First-principles data

(110) CoPd3Ni3 surface (Imm2), film thickness 10.6 Å
functional: DFT-r2SCAN
density of states within about 0.2 eV of the Fermi level: 0.932 states/eV per atom
spin polarisation near the Fermi level: -77.59 %
largest spin moment on one atom: 2.155 μB

LaPtSn (P31m), indium substituting for tin, 1-in-9 replacement
functional: DFT-r2SCAN
substitution energy: -0.10 eV

NbSe2IBr (P-1), 2D form, N = 2 layers
functional: HSE12s
theoretical smallest direct gap: 1.936 eV

LaHCl2 (R3m)
functional: rVV10
elastic constant C33: 27.87 GPa
elastic constant C44: 8.92 GPa
Poisson's ratio (Hill average): 0.250

Ti3Ni4 (R-3)
functional: HISS
density of states within about 0.4 eV of the Fermi level: 0.459 states/eV per atom

PdBiS (P2_13), iodine substituting for sulfur, 1-in-8 replacement
functional: DFT-r2SCAN
lattice constant a: 6.421 Å
mean distance from the doped site to its 4 nearest neighbours: 2.815 Å
change in volume per atom: 3.482 %

ordered Mg0.125Zn0.875O (C2/m), nickel substituting for zinc (site 1 of 4), 1-in-21 replacement
functional: DFT-HSE06
substitution energy: -0.12 eV

CeMo2CSi2 (P4/mmm)
functional: DFT-HSE06
density of states within about 0.4 eV of the Fermi level: 0.547 states/eV per atom

Ta5S8, tungsten substituting for tantalum (site 1 of 3) in a sheet, 1-in-10 replacement
functional: DFT-PBEsol
substitution energy: 1.28 eV

MnCr2TeO8 (Cmmm), neutral O vacancy (next to 2 Cr and 1 Mn), 24-atom cell
functional: DFT-HSE06
remark: not the ground state
density of states within about 0.4 eV of the Fermi level: 0.026 states/eV per atom
spin polarisation near the Fermi level: -73.11 %
net spin moment of the cell: 18 μB
largest spin moment on one atom: 3.306 μB

(010) Nb11Mo surface (Cmmm), film thickness 13.8 Å
functional: DFT-PBEsol
theoretical band gap: 0.00 eV

fluorite plutonium dioxide, neutral interstitial hydrogen atom, 24-atom simulation cell
functional: DFT-r2SCAN
remark: doubtful
spin polarisation near the Fermi level: 99.98 %

Mg5Rh4Pt (P4/mmm)
functional: DFT-r2SCAN
formation energy: -0.56 eV per atom

SrMg3C8 (Cm)
functional: DFT-HSE06
remark: doubtful: the cell and its end members may not have kept one structure
energy of mixing from MgC2 and SrC2 in the C2/m structure: 68.34 meV/atom

PbSn3S4 (Pm), Br substituting for S (site 3 of 4), 1 in 16
functional: r²SCAN+rVV10
lattice constant a: 6.304 Å
lattice constant b: 3.995 Å
lattice constant c: 8.382 Å
mean distance from the doped site to its 5 nearest neighbours: 3.127 Å
change in volume per atom: 1.416 %

ordered Ba0.5Sr0.25Ca0.25TiO3 (I4mm)
functional: DFT-PBEsol
remark: doubtful
mean electron effective mass: 0.58 electron masses

Al4As3Sb (I212121), Sn substituting for Sb, 1 in 4
functional: vdW-DF2
remark: doubtful
net spin moment of the cell: 0.176 μB
largest spin moment on one atom: 0.038 μB

(010) MgCdZnTe3 surface (Imm2), film thickness 8.9 Å
functional: HSEsol+SOC
theoretical smallest direct gap: 2.399 eV

(110) Ni2GaSi surface (P4/mmm), film thickness 7.9 Å
functional: DFT-HSE06
work function: 4.89 eV

Sr2Pd3 (Cmce)
functional: DFT-r2SCAN
volume: 23.4 Å³ per atom

Ta2Pd9Te (P4/mmm), neutral O interstitial, 24-atom cell
functional: MS-B86bl
density of states within about 0.4 eV of the Fermi level: 0.429 states/eV per atom

LaTaN2O (Fmm2), carbon substituting for nitrogen (4-fold site), 1-in-12 replacement
functional: DFT-HSE06
theoretical widest gap near the Fermi level: 0.472 eV
theoretical gap between filled and empty levels: 0.000 eV
measured: undoped LaTaN2O (monoclinic perovskite, C2/m): band gap = 1.95 eV (powder, UV-vis diffuse reflectance)

alpha-manganese(III) oxide (Ia-3), neutral vacant oxygen site, 40-atom simulation cell
functional: DFT-PBEsol
net spin moment of the cell: 64 μB
largest spin moment on one atom: 3.588 μB

BaIn2O4 (P21/m), Pb substituting for In (site 1 of 2), 1 in 8
functional: optB86b-vdW
remark: doubtful: it includes the strain energy of another functional's geometry
substitution energy: 1.87 eV

Cs2VF2Br4 (I4/mmm)
functional: DFT-HSE06
theoretical band gap: 2.59 eV

Ti2CrRh (P4/mmm)
functional: r²SCAN-L
density of states within about 0.4 eV of the Fermi level: 0.838 states/eV per atom

CaNi2 (P6_3/mmc), neutral interstitial carbon atom, 36-atom simulation cell
functional: DFT-HSE06
remark: doubtful: the average over energy may be far from the value at the Fermi level itself, and can even change the other way
density of states within about 0.4 eV of the Fermi level: 0.404 states/eV per atom

Cu3SbSe4 (I-42m), silicon substituting for copper (site 2 of 2), 1-in-24 replacement
functional: DFT-PBEsol
substitution energy: 0.34 eV

Ca2LaNbO6 (Pc), selenium substituting for oxygen (site 6 of 6), 1-in-24 replacement
functional: DFT-r2SCAN
substitution energy: 4.04 eV

Mn2Fe5Co (P3m1)
functional: MACE-MPA-0 (machine-learned potential)
shear modulus (Hill average): 85.02 GPa
Young's modulus (Hill average): 221.0 GPa
elastic constant C11: 338.1 GPa
elastic constant C12: 164.2 GPa
elastic constant C13: 70.66 GPa
elastic constant C33: 369.6 GPa

Ti3Si5C8 (P3m1), phosphorus substituting for silicon (site 1 of 5), x_P = 5%
functional: DFT-r2SCAN
remark: doubtful: the run may have ended in a false, metastable or unconverged electronic or spin state
net spin moment of the cell: 0.071 μB

ZrV3C4 (R-3m), boron substituting for carbon (next to 6 V), 1-in-16 replacement
functional: DFT-r2SCAN
density of states within about 0.4 eV of the Fermi level: 0.424 states/eV per atom